When Mn2Mo3O8 (space group P6_3mc) is calculated with PBE, the formation enthalpy is -1.79 eV per atom.
When brannerite-type MgO6V2 is calculated with r2SCAN, the unit cell dimension a is 9.324 Å, the cell parameter along the b axis is 3.437 Å, the c-axis lattice parameter is 6.777 Å and the angle between the a and c axes is 111.66 °. Experimentally, it has a = 9.28, b = 3.501, c = 6.731 Å (powder, X-ray diffraction, on the paper's own axes).
We ran AFQMC on K2S (space group Fm-3m) (on the r2SCAN+rVV10 structure) and found that its cohesive energy is 2.84 eV per atom. Experiment gives K2S (Fm-3m) a cohesive energy of 2.89 eV per atom (heats of formation).
We ran vdW-DF3-opt2 on fluorite-type H2Lu (space group Fm-3m) and found that its mean atomic volume is 10.3 Å^3/atom. In experiments on it, the volume is 10.62 Å³/atom (diffraction).
When BaIn2La2S7 (space group Pbam) (structure from r2SCAN relaxation) is calculated with G₀W₀@PBE, the computed smallest direct gap is 2.37 eV.
When rock salt CaSe (space group Fm-3m) is calculated with PBEsol, the low-frequency dielectric constant is 12.0. In experiments on it, the static permittivity is 7.8.
We ran r2SCAN+D3 on Ba9O30SrTi10 (space group P4) and found that its unit cell dimension a is 8.852 Å and its c-axis lattice parameter is 8.105 Å.
We ran PBE+D3 on HoPt3 (space group Pm-3m) and found that its formation enthalpy is -1.05 eV per atom.